[r2SCAN] La₂TiVO₆ (space group P2₁/c), (010) surface: work function φ = 2.89 eV
[r2SCAN] MgPdSe2 (space group P42/mmc), (101) surface: surface energy σ = 0.44 J/m^2
[r2SCAN] GdPd6Sn (space group Fm-3m): volume per atom = 16.7 Å³ per atom
[r2SCAN] Sr₆HfZr₂Ge₂SiO₁₈ (space group P-3): volume per atom = 12.1 Å³ per atom
[r2SCAN] LiLa₃Ta₂O₈F₄ (space group C2/c): density = 6.61 g/cc, energy relative to competing phases = 17 meV per atom, cohesive energy = 6.77 eV atom⁻¹
[r2SCAN+rVV10] KAg2SbS4 (space group I-42m): volume per atom = 24.6 Å³ per atom [experimental value: volume = 25.01 Å³/atom (diffraction)]
[r2SCAN] L12 ZrPt3 (space group Pm-3m): volume per atom = 16.3 Å³ per atom [experimental value: volume = 15.88 Å³/atom (diffraction)]
[r2SCAN] Ni2CuIn6 (space group I4/mcm): density = 8.57 g/cc, energy relative to competing phases = 61 meV per atom, cohesive energy = 3.16 eV atom⁻¹, N(E_F) = 0.43 per eV per atom
[r2SCAN] SrTa₂O₄ (space group Pmmn): ΔE_f = -2.86 eV atom⁻¹
[r2SCAN] Hg₂Zn₃₃IrTe₃₆ (space group Pmm2): maximum local magnetic moment = 0.89 μB, magnetisation μ_0M = 0.00 T, magnetic energy difference ΔE = E_other − E_FM (lowest-energy other order) = -112 meV per magnetic atom
[r2SCAN] MnFe3Ga2 (space group C2/c): theoretical VBM–CBM gap = 0.00 eV
[r2SCAN] KHf₂N₃ (space group I4/mmm): bulk modulus B_0 = 161 GPa
[DD-r2SCANH with spin-orbit coupling] chalcopyrite silver gallium selenide: smallest vertical gap relative to the band gap E_g, both from DD-r2SCANH = 0.00 eV
[r2SCAN] Mn₃N (space group Cmmm), (010) surface, slab: large: energy of carbon adsorption with the regularized-restored SCAN (r²SCAN) functional = 1.40 eV, energy of oxygen adsorption with the regularized-restored SCAN (r²SCAN) functional = -1.09 eV, r2SCAN-calculated ΔΔE_ads(C − O) = 2.48 eV
[r2SCAN] Pd₃Ga₂Sn₄ (space group P-3m1), (10-11) surface: work function φ = 4.37 eV
[r2SCAN] Sc₃CoSb₂ (space group Pnma): ΔE_f = -0.81 eV atom⁻¹